Computed values

We ran vdW-DF2 on Na2MgSiTe4 in I-42m and found that its V/N is 32.8 Å³ per atom.
We ran DFT-PBEsol on TiNiIrSn in I-4m2, no. 119 and found that its V/N is 14.9 Å³ per atom.
When NaAgF2 in C2/m, no. 12 is calculated with DFT-PBEsol, the V/N is 15.1 Å³ per atom.
When α-TiAu is calculated with r2SCAN+SOC, the V/N is 16.7 Å³ per atom. Measurements on TiAu (Pm-3m) find a volume of 17.23 Å³/atom (diffraction).
When TaRu3B in Pm-3m, no. 221 is calculated with MS1, the V/N is 13.1 Å³ per atom.
We ran DFT-PBEsol on VRu3 in Pmm2 and found that its V/N is 13.2 Å³ per atom.
We ran r2SCAN+D3(BJ) on Pt4TeS3Se4 in Cm, no. 8 and found that its V/N is 20.8 Å³ per atom.
When PbN3Cl in P2_1/m, no. 11 (+1.6% uniaxial strain along [001]) is calculated with DFT-PBEsol, the V/N is 16.8 Å³ per atom.
We ran DFT-PBEsol on ordered Sn0.6Si0.3Ge0.1 in R3m, no. 160 and found that its V/N is 28.8 Å³ per atom.
When BaMgN12 in F222, no. 22 is calculated with MACE-MPA-0+D3(BJ) (machine-learned potential), the V/N is 14.5 Å³ per atom.
We ran mBEEF on Rb2HfBr6 in Fm-3m and found that its V/N is 35.7 Å³ per atom.
We ran DFT-PBEsol on TiNbMoZn in P4mm, no. 99 (-2% uniaxial strain along [001]) and found that its V/N is 15.5 Å³ per atom.